chalcopyrite AgInTe$_2$ by HSE => calculated bandgap energy 0.96 eV; vs expt.: band gap 0.96 eV
TiInSeS (R3m) by HSE => calculated bandgap energy 0.00 eV
zincblende AlP (No. 216), +1.5% shear strain between [110] and [001] by HSE => calculated bandgap energy 2.24 eV; vs expt.: unstrained AlP (F-43m): band gap 2.45 eV (300 K)
rhombohedral TaSe$_2$ (No. 166) by N12 => calculated bandgap energy 0.00 eV; vs expt.: TaSe2 (phase not stated): band gap 0 eV (a metal, no gap)
tetragonal CsRbCa$_2$Sb$_2$ (No. 99) by r²SCAN => calculated bandgap energy 2.02 eV
rhombohedral Li$_4$AgCl$_5$ (No. 160), on the lattice of Li4AgBr5 by HSE => calculated bandgap energy 4.11 eV
rhombohedral AuCuF$_6$ (No. 148), +4.5% shear strain between [0001] and [11-20] by DFT-LDA (remark: doubtful: the gap is so narrow that the bands may be crossed or inverted) => calculated bandgap energy 0.04 eV
monoclinic NaLiClI (No. 9) by HSE => calculated bandgap energy 4.97 eV
Sr4SiGeO8 (F222) by HSE => calculated bandgap energy 5.35 eV
trigonal MgCdZnO$_3$ (No. 156), +1.5% uniaxial strain along [1-100], other dimensions held by DD-r2SCANH => calculated bandgap energy 2.27 eV
cubic ZnTe (No. 216), at 6 GPa by TASK => calculated bandgap energy 3.02 eV; vs expt.: ZnTe (F-43m) at ambient pressure: band gap 2.26 eV (bulk)
orthorhombic IrRu (No. 51) by DFT-LDA => calculated bandgap energy 0.00 eV